Computed values

r2SCAN meta-GGA gives hexagonal BaAg₂ in P6/mmm, #191 a volume of 29.7 Å3/atom. In the lab, BaAg2 (Imma) shows a volume of 28.16 Å³/atom (diffraction).
r2SCAN meta-GGA predicts that CsBaPS4 in Pnma has a volume of 29.3 Å3/atom.